DFT results

| Crystal | Symmetry | Case | Theory | Magnetic moment per atom [μ_B/atom] | experiment |
|---|---|---|---|---|---|
| hexagonal Mn₃Nb₂Si | P6₃/mmc | - | r²SCAN | 0.6 | - |
| tetragonal Al₃FeMn₂ | P4/mmm | - | PBEsol+SOC | 0.7 | - |
| HfMnIrRh | F-43m | (110) surface, 6.6 Å film | LDA | 1.1 | - |
| cubic MnCo | Pm3̄m | - | BLYP | 2.0 | - |
| cubic CoRuTiGe (110) surface | F4̄3m | 4.2-Å-thick slab | r²SCAN | 0.1 | - |
| monoclinic OsHBrCl₅ | Cm | - | rev-vdW-DF2 | 0.4 | - |
| hexagonal SnIrNp | P6̄2m | - | GGA-PBEsol | 1.1 | - |
| tetragonal Ga₅CoRh₄ (110) surface | P4/mmm | 8.4-Å-thick slab | GGA-PBEsol | 0.0 | - |
| rhombohedral NiPdCo₃ (112̄0) surface | R3m | 6.4-Å-thick slab | GGA-PBEsol | 1.3 | - |
| cubic ZnIrCrTi (110) surface | F4̄3m | 4.3-Å-thick slab | LDA | 0.8 | - |
| monoclinic PtIrSnO₆ | Cm | - | rev-vdW-DF2 | 0.1 | - |
| monoclinic VMg₂Br₆ | C2/m | freestanding sheet, 2 monolayers | LDA | 0.3 | - |
| L12 MnNi3 | Pm-3m | (311) surface, 4.2 Å film | r²SCAN | 1.6 | - |
| rhombohedral NiPtCoFe | R3m | - | HSE | 1.6 | Fe0.25Co0.25Ni0.25Pt0.25 (alloy, Fm-3m): saturation moment per atom 1.464 μB (magnetization isotherm at 50 K) |
| tetragonal Al₂NiMn | P4/mmm | - | rVV10 | 0.5 | Ni0.5Mn0.5Al (alloy, Pm-3m): saturation moment per atom 0.385 μB (4 K, vibrating sample magnetometry) |
| tetragonal Co₂RhSc₃ | P4/mmm | - | vdW-DF | 0.1 | - |